LiTiRhPb (#216), +1% uniaxial strain along [001] by AM05 → ε<sub>s</sub> 36.3
RbCN (#59) by PBEsol → average volume per atom 25.6 Å3/atom
Ti3MoGe2 (P-3m1) by PBEsol → lowest Γ-point phonon frequency excluding acoustic modes (imaginary reported as negative) 110.8 cm-1, phonon-limited basal-plane resistivity at 300 K 86.89 μΩ·cm, phonon-limited resistivity along the c axis at 300 K 45.77 μΩ·cm, EPC constant λ 0.715, electron mean free path λ (300 K) 2.251 nm
LaRu2SiAs (I4mm), -1% biaxial strain in the (001) plane by HSE06 → density of states within about 0.2 eV of the Fermi energy 0.343 states/eV per atom
zinc silicate-II, at 6 GPa by PBEsol (remark: without LO-TO splitting) → highest optical phonon frequency at Γ 938 cm-1
Ta<sub>5</sub>Cr (#123) by SevenNet-l3i5 (machine-learned potential) → isotropic shear modulus μ (Hill approximation) 26.34 GPa, polycrystalline Young's modulus (Hill) 75.78 GPa, elastic constant C<sub>11</sub> 257.1 GPa, elastic constant C<sub>12</sub> 180.2 GPa, elastic constant C<sub>13</sub> 178.5 GPa, elastic constant C<sub>33</sub> 254.6 GPa
BaAgGa6 (P4/mmm) by PBEsol → phonon-limited basal-plane resistivity at 300 K 18.83 μΩ·cm, phonon-limited resistivity along the c axis at 300 K 45.59 μΩ·cm, EPC constant λ 0.489, electron mean free path λ (300 K) 7.798 nm
orthorhombic WSnO<sub>4</sub>, +1.5% biaxial strain in the (001) plane, other dimensions held by PET-OMat-S (machine-learned potential) (remark: without LO-TO splitting) → highest optical phonon frequency at Γ 885 cm-1 [expt.: unstrained WSnO4 (Pnna): highest zone-centre phonon = 778 cm⁻¹ (powder, micro-Raman spectroscopy)]
RhPdZnAl (#99) by HSE06 → density of states within about 0.2 eV of the Fermi energy 0.213 states/eV per atom, average electron speed at the Fermi level 8.069 10⁵ m/s, isotropic shear modulus μ (Hill approximation) 72.37 GPa, polycrystalline Young's modulus (Hill) 190.9 GPa, elastic constant C<sub>11</sub> 245.3 GPa, elastic constant C<sub>12</sub> 147.4 GPa
ScHfAu<sub>4</sub> (#123) by PBEsol → density of states within about 0.2 eV of the Fermi energy 0.275 states/eV per atom, isotropic shear modulus μ (Hill approximation) 64.02 GPa, polycrystalline Young's modulus (Hill) 169.3 GPa, elastic constant C<sub>11</sub> 196.9 GPa, elastic constant C<sub>12</sub> 151.7 GPa, elastic constant C<sub>13</sub> 109.8 GPa
KBeSb (P-6m2) by r2SCAN (remark: without LO-TO splitting) → highest optical phonon frequency at Γ 502 cm-1
AlNbO<sub>4</sub> (aluminum niobate) (#216), on the lattice of AlVO4 by WC → calculated E<sub>gap</sub> 5.46 eV
SrYAu<sub>2</sub>Cu<sub>2</sub> (#164) by HSE06 → density of states within about 0.2 eV of the Fermi energy 0.617 states/eV per atom
CsCl-type PdAl by r2SCAN → formation energy per atom -0.90 eV atom⁻¹ [expt.: PdAl (phase not stated): formation enthalpy = -180 kJ/mol]
Ba<sub>3</sub>Lu<sub>2</sub>O<sub>7</sub> (#139), +2% biaxial strain in the (110) plane by r²SCAN+D3(BJ)-ATM → average volume per atom 17.0 Å3/atom
LiZn<sub>2</sub>AlSe<sub>4</sub> (#121) by PBEsol → bulk modulus 52 GPa